Calculated properties

1. Al2GaInN4 in P4/mmm, at p = 2 GPa: PBE+D3 mean electron effective mass 0.27 electron masses
2. Mo in P63/mmc, at 6 GPa: WC density of states within about 0.2 eV of the Fermi level 1.249 states/eV per atom, mean Fermi velocity 5.319 10⁵ m/s
3. SnGeSi4O12 in C2, -2.4% biaxial strain in the (001) plane, other dimensions held: HSE06@PBE theoretical smallest direct gap 5.757 eV
4. vanadium monosulfide in Pnma: GGA-PBE density of states within about 0.4 eV of the Fermi level 0.886 states/eV per atom
5. O8SiTi3 in P2/m, -2.4% (001) biaxial strain: HSE03 theoretical smallest direct gap 2.862 eV
6. Pb2SSe, two-dimensional (2D) nanosheet: r²SCAN (remark: doubtful) ionization potential 4.58 eV
7. BeCo in Pm-3m: GGA-PBE elastic constant C12 140.4 GPa, elastic constant C44 148.6 GPa, largest spin moment on one atom 0.408 μB, Drude plasma energy (mean over directions) 6.972 eV, resistivity times mean free path, ρλ (mean over directions) 4.824 10⁻¹⁶ Ω m², Poisson's ratio (Hill average) 0.249
8. Zn2SeTe in P3m1: GGA-PBEsol mean electron effective mass 0.09 electron masses
9. GeSn4 in R-3m: MACE-MPA-0 (machine-learned potential) shear modulus (Hill average) 10.41 GPa, Young's modulus (Hill average) 28.49 GPa, elastic constant C11 50.31 GPa, elastic constant C12 29.40 GPa, elastic constant C13 27.21 GPa, elastic constant C33 55.94 GPa
10. FeMo2 in P-3m1, P-3m1 order with 50% unlike pairs: MS2 theoretical band gap 0.00 eV
11. magnesium metagermanate in Cm: HSE theoretical smallest direct gap 1.707 eV [observed: MgGeO3 (Pbca): optical gap = 5.68 eV (polycrystal, 295 K, diffuse reflectance)]
12. AlBN2 in C2/m, at p = 3 GPa: HSE06@PBE theoretical smallest direct gap 4.181 eV
13. VS2, sheet, -0.75% uniaxial strain along a shortest lattice vector: GGA-PBEsol mean distance to the nearest neighbour 2.335 Å, height between the outermost atoms 2.978 Å, shortest distance from V to its first shell of neighbours 2.335 Å, longest distance from V to its first shell of neighbours 2.341 Å, transverse strain in the plane 0.199 %
14. As5BiSe2Te7, two-dimensional (2D) nanosheet: LAK mean electron effective mass 0.16 electron masses
15. C4Mo3Si2Zr3 in P-3m1: revPBE theoretical band gap 0.00 eV
16. β1-NiZn, +0.5% [110] uniaxial strain: GGA-PBE mean transverse strain -0.188 %
17. Ba2O6TiZr in P4/mmm, -0.75% (001) biaxial strain: GGA-PBE energy relative to the unstrained cell 1.775 meV/atom, mean in-plane stress, positive in tension -2.534 GPa
18. Al6NP3Sb2 in P3m1: SCAN (remark: doubtful: it includes the strain energy of another functional's geometry) formation energy -0.40 eV per atom
19. Mo6SbSe8 in R-3: GFN1-xTB (tight binding) elastic constant C33 166.9 GPa, elastic constant C44 25.44 GPa, Poisson's ratio (Hill average) 0.287, longitudinal speed of sound in a polycrystal 3.746 km/s, transverse speed of sound in a polycrystal 2.047 km/s, elastic Debye temperature 246.0 K
20. Hf2O8SnZr in Amm2: HSE06@PBE theoretical band gap 4.54 eV
21. o-phosphorus pentoxide: GGA-PBE theoretical band gap 5.55 eV [observed: P2O5 (amorphous): optical gap = 8.6 eV (UV absorption edge)]
22. indium monotelluride in F-43m: revPBE (remark: doubtful: it includes the strain energy of another functional's geometry) formation energy -0.16 eV per atom [observed: InTe (I4/mcm): formation enthalpy = -17.2 kcal/mol (298 K)]
23. In2Ga2Se3Te in P3m1: SevenNet-0+D3(BJ) (machine-learned potential) (remark: without LO-TO splitting) highest zone-center phonon frequency 254 cm⁻¹
24. CdCl4Ni in C2/m, +2.4% [010] uniaxial strain: DFT-LDA net magnetic moment 0.33 μB per atom